Simulation summary

Task: estimate the PBEsol result for Pt2TeSe6 in P-31m (remark: doubtful: differences from other cells or methods may come from unequal k-meshes, smearings or other settings; without LO-TO splitting).
Answer: highest-frequency Γ mode without LO–TO splitting 199 cm⁻¹

Q: What does vdW-DF-C09 give for Ba₂Ge₂AsP₃ in C2, monoclinic (under uniaxial strain of -0.8% in the [001] direction)?
A: The strain energy per atom is 0.380 meV atom⁻¹ and the uniaxial stress σ (positive in tension) is -0.594 GPa.

Task: estimate the ωB97X result for RbAgF₆ in R-3m, rhombohedral.
Answer: computed min. direct gap 8.793 eV

Task: estimate the PET-OMat-S (machine-learned potential) result for Cr₂NbWN₄ in P3m1, trigonal.
Answer: formation energy from the elements -0.5 eV/atom

Task: estimate the PET-OMat-S (machine-learned potential) result for AuSn2Sb3 in Cc.
Answer: lowest zone-centre optic mode frequency (negative when imaginary) 23.57 cm⁻¹

Task: estimate the PBEsol result for GeSb₂S₄ in I-4m2, tetragonal (remark: without LO-TO splitting).
Answer: highest-frequency Γ mode without LO–TO splitting 223 cm⁻¹

Q: What does HSE06 give for ErNiSb in F-43m (on the lattice of ErNiBi)?
A: The maximum local spin moment is 3.021 μ_B.

Q: What does BEEF-vdW give for Au₃Cu₂ in P-3m1, trigonal (under uniaxial strain of +2.4% in the [11-20] direction)?
A: The V/N is 18 Å³/atom.

Task: estimate the HSE06 result for U₄Te₃O₄ in I4/mmm, tetragonal (uniaxial ε_[001] = +4.5%, ε⊥ = 0) (remark: doubtful).
Answer: N(E) within ~0.4 eV of EF 0.465 states/eV per atom and near-EF spin polarization 98.85 %

Task: estimate the PBEsol+DMFT result for CrRh₂Te₄ in C2/m, monoclinic (under biaxial strain of -1% in the (100) plane).
Answer: highest long-lived on-site d-electron moment in the paramagnetic (PM) phase 3.411 μ_B and maximum equal-time d-shell moment 3.641 μ_B

Task: estimate the SevenNet-0 (machine-learned potential) result for Ba₂SrFe₃O₉ in P-3m1, trigonal (+1.5% [11-20]/[1-100] shear strain).
Answer: strain energy per atom 0.390 meV atom⁻¹ and shear component of the stress tensor 0.752 GPa

Task: estimate the rev-vdW-DF2 result for ordered GeSe₀.₅Te₀.₅ in Pmn2₁, orthorhombic (+2.4% biaxial (010) strain at constant perpendicular cell length).
Answer: hole effective mass mh* harmonically averaged over directions 0.332 m₀, strain energy per atom 7.614 meV atom⁻¹ and average of the two in-plane principal stresses (tension taken as positive) 1.879 GPa

Task: estimate the PBEsol result for Pb₇SnTe₈ in Fm-3m, cubic.
Answer: V/N 33 Å³/atom

Q: What does MS0 give for PuIn₃ in P4/mmm, tetragonal (under biaxial strain of +2.4% in the (001) plane) (remark: not the ground state)?
A: The N(E) within ~0.4 eV of EF is 1.992 states/eV per atom and the maximum local spin moment is 5.362 μ_B.

Q: What does HSE06 give for MnAl2TiO6 in R3 (-1% biaxial strain in the (0001) plane) (remark: not the ground state)?
A: The unit-cell parameter a is 4.919 Å, the unit-cell edge length c is 13.39 Å, the mass per unit volume is 4.488 g/cc, the average distance from each atom to its closest neighbor is 1.887 Å, the minimum first-shell coordination distance d_min of O is 1.838 Å and the longest O bond length in the first coordination shell is 2.297 Å.

Q: What does PBEsol give for ordered LaSe₀.₈S₀.₂ in I4/mmm, tetragonal?
A: The formation energy from the elements is -2.1 eV/atom.

Q: What does CHGNet 0.3.0 (machine-learned potential) give for orthorhombic SrCuO₂ (under uniaxial strain of -2.4% in the [001] direction)?
A: The V/N is 14 Å³/atom.

Task: estimate the HSE06 result for LiNbSe3 in R-3.
Answer: computed min. direct gap 1.427 eV

Q: What does PET-OMat-S (machine-learned potential) give for Sn₄GeS₄Se in R3m, rhombohedral?
A: The formation energy from the elements is -0.4 eV/atom.

Task: estimate the LDA result for NaHgS in C2/m, monoclinic (remark: doubtful).
Answer: conduction-band effective mass 0.42 m₀

Q: What does PBEsol give for Co5Cu4 in I4/mmm?
A: The formation energy from the elements is 0.1 eV/atom.

Task: estimate the MACE-MPA-0+D3(BJ) (machine-learned potential) result for MgGa₂GeN₄ in Amm2, orthorhombic.
Answer: ΔE relative to the I-42m configuration 105.7 meV atom⁻¹

Q: What does r2SCAN+D3(BJ) give for elemental sulfur in Pnnm, orthorhombic (under biaxial strain of +1.5% in the (001) plane)?
A: The V/N is 26 Å³/atom.
Experiment gives unstrained S (Pnnm) a volume of 26.05 Å³/atom (diffraction).

Q: What does PET-MAD-S 1.6+D3(BJ) (machine-learned potential) give for PAt3 in R-3 (on the lattice of AsAt3)?
A: The B0 is 8 GPa.

Task: estimate the SevenNet-l3i5 (machine-learned potential) result for Zr₂TaMn₃ in P4/mmm, tetragonal (under uniaxial strain of +1.6% in the [001] direction).
Answer: strain energy per atom 1.247 meV atom⁻¹ and uniaxial stress σ (positive in tension) 1.537 GPa

Q: What does rVV10 give for C5H5NO3 in Pnma (at 2 GPa) (remark: without LO-TO splitting)?
A: The highest-frequency Γ mode without LO–TO splitting is 3145 cm⁻¹.

Q: What does PBEsol give for Sr2NiTeO6 in I4/m (remark: not the ground state)?
A: The computed energy band gap is 0.2 eV.
Experiment gives Sr2NiTeO6 (C2/m) a band gap of 3.71 eV (powder, 298 K, diffuse reflectance).

Q: What does HSE12s give for Ir₃Co in I4/mmm, tetragonal (under uniaxial strain of -2% in the [001] direction)?
A: The N(E) within ~0.2 eV of EF is 0.407 states/eV per atom, the near-EF spin polarization is -2.24 % and the maximum local spin moment is 2.541 μ_B.

Task: estimate the PBEsol result for In₃NP₂ in P3m1, trigonal (under biaxial strain of -0.8% in the (0001) plane).
Answer: V/N 22 Å³/atom

Q: What does HSE06 give for V₅Cu in P4/mmm, tetragonal (lattice fixed to that of Nb₅Cu)?
A: The computed energy band gap is 0.0 eV.

Q: What does LDA (VWN) give for Ti7Ru in I4/mmm?
A: The N(E) within ~0.2 eV of EF is 1.770 states/eV per atom.

Task: estimate the HSE06 result for PbS in Cmcm (at 4 GPa).
Answer: photon energy at which the absorption coefficient reaches 10 μm⁻¹ 2.170 eV, R(589 nm) 41.71 %, refractive index n (λ = 589 nm) 4.614, refractive index n (λ = 193 nm) 1.278 and extinction coefficient κ (λ = 193 nm) 2.216
Measurements on PbS (Fm-3m) at ambient pressure find a refractive index of 3.88 (at 413.3 nm).